Calculated properties

When hafnium(IV) selenide (HfSe<sub>2</sub>) (P6<sub>3</sub>/mmc, #194) is calculated with optB88-vdW, the formation energy per atom is -1.20 eV/atom. We ran HSE03 on β-quartz germanium(IV) oxide and found that its calculated band gap is 4.89 eV. Experiment gives GeO2 (rutile, P42/mnm) a band gap of 4.68 eV. When a sheet of TiS3 is calculated with HSEsol, the calculated band gap is 1.08 eV. When TaNb4 (Fmmm) (on the lattice of TaMo4) is calculated with PBEsol, the density of states N(E) averaged over approximately E<sub>F</sub> ± 0.2 eV is 1.343 states/eV per atom. When LuYSi2O7 (C2/c) is calculated with r²SCAN, the ρ<sub>calc</sub> is 5.085 g/cc, the nearest-neighbor distance averaged over all atoms is 1.737 angstrom, the lattice constant a is 10.47 angstrom, the lattice parameter b is 8.922 angstrom, the unit-cell edge length c is 6.827 angstrom and the lattice angle β of the conventional cell is 117.7 deg. We ran PET-OMAD-S (machine-learned potential) on ordered Al<sub>0.25</sub>Ga<sub>0.75</sub>P (P-43m, #215) ((001) in-plane biaxial strain of -1.5%) and found that its lowest ω<sub>opt</sub>(Γ) (< 0 if imaginary) is 83.57 cm^-1. We ran r²SCAN on a 2D sheet of iron monoselenide (FeSe) (remark: doubtful) and found that its work function is 4.52 eV. When ZnFeO<sub>2</sub> (P4/mmm, #123) is calculated with LDA, the calculated band gap is 0.00 eV. We ran GFN1-xTB (tight binding) on ordered InP<sub>0.5</sub>As<sub>0.5</sub> (F-43m, #216) (ε<sub>biax</sub> = -2.4% in the (001) plane, all other strains zero) and found that its elastic strain energy is 13.38 meV per atom and its average in-plane normal stress (+ tensile, − compressive) is -3.438 GPa. When Cd3Hg2Se5 (I-4m2) is calculated with PBEsol, the mean atomic volume is 28.6 Å^3/atom. When CdZn<sub>2</sub>S<sub>3</sub> (P3m1, #156) (-3.6% uniaxial deformation along [1-100], cell otherwise fixed) is calculated with r²SCAN, the average electron effective mass is 0.19 m_e. We ran PET-OMat-S (machine-learned potential) on Co4InAl (P-6m2) and found that its Hill-averaged shear modulus G<sub>H</sub> is 34.59 GPa, its Hill Young's modulus E<sub>H</sub> is 96.25 GPa, its second-order elastic constant C<sub>11</sub> is 235.6 GPa, its second-order elastic constant C<sub>12</sub> is 145.2 GPa, its second-order elastic constant C<sub>13</sub> is 64.70 GPa and its second-order elastic constant C<sub>33</sub> is 306.6 GPa. When Li<sub>2</sub>FeC<sub>2</sub>O<sub>6</sub> (P2<sub>1</sub>/c, #14) is calculated with r²SCAN, the largest atomic spin magnetic moment is 3.650 μB. We ran PBEsol on InGaAl₂Sb₄ (Pmm2) and found that its ρ<sub>calc</sub> is 4.979 g/cc, its nearest-neighbor distance averaged over all atoms is 2.673 angstrom, its lattice constant a is 4.410 angstrom, its lattice parameter b is 8.836 angstrom, its unit-cell edge length c is 6.210 angstrom and its avg. NN distance at the Sb site (4 neighbors) is 2.700 angstrom. When Hf<sub>2</sub>CSi (Pmmn, #59) (pressure: 3 GPa) is calculated with r²SCAN, the lattice constant a is 3.241 angstrom, the lattice parameter b is 5.076 angstrom, the unit-cell edge length c is 7.482 angstrom, the ρ<sub>calc</sub> is 10.71 g/cc, the nearest-neighbor distance averaged over all atoms is 2.334 angstrom and the avg. NN distance at the Hf site (2 neighbors) is 2.255 angstrom. When SiO2 (Fddd) (-0.5% biaxial strain in the (001) plane) is calculated with PET-OMAD-S (machine-learned potential), the mean atomic volume is 13.8 Å^3/atom. Measurements on unstrained SiO2 (P3221) find a volume of 12.57 Å³/atom (diffraction).